Simulation summary

Compound  Space group  System  Theory  Result  experiment
tetragonal zircon bismuth orthovanadate  -  ε_[001] = +4.5%, uniaxial  r²SCAN50  calculated minimum direct energy gap 6.568 eV  -
cubic MnFePdGa  F-43m  -  PBEsol  D(E) averaged from about 0.2 eV below to about 0.2 eV above E<sub>F</sub> 0.564 states/eV per atom; mean Fermi speed 1.743 10⁵ m/s; spin polarization near the Fermi level 77.50 %; VRH shear modulus G 74.18 GPa; isotropic Young's modulus in the Voigt–Reuss–Hill (VRH) scheme 197.5 GPa; elastic stiffness c11 244.9 GPa  -
SnZrSi2O7  C2  on the lattice of SnZrGe2O7  HSE06+BSE  refractive index at 589 nm including excitonic effects 2.154  -
In2HfCl2Br4  C2/m  -  PBEsol  hole eff. mass (directional harmonic avg.) 0.658 m_e  -
In2GaAl3P6  P3m1  -  PBEsol  elastic stiffness c13 41.10 GPa; elastic stiffness c33 162.1 GPa; elastic stiffness c44 32.74 GPa; VRH Poisson's ratio 0.282; theoretical Vickers hardness (H<sub>v</sub>, empirical model) 6.051 GPa; longitudinal wave velocity of the polycrystalline aggregate 6.080 km/s  -
hexagonal Ni<sub>2</sub>InSb  P-6m2  -  HSE06  incompressibility 120 GPa  -
rhombohedral CaZrBi<sub>2</sub>  R-3m  ε_[1-100] = +2.4%, uniaxial  r²SCAN+SOC  D(E) averaged from about 0.2 eV below to about 0.2 eV above E<sub>F</sub> 0.265 states/eV per atom; mean Fermi speed 5.090 10⁵ m/s  -
MnP-type nickel monosilicide  -  biaxial ε<sub>∥</sub> = +1.5%, (001) plane  optB86b-vdW  average volume per atom 12.3 Å^3/atom  unstrained NiSi (Pnma): volume 12.10 Å³/atom (diffraction)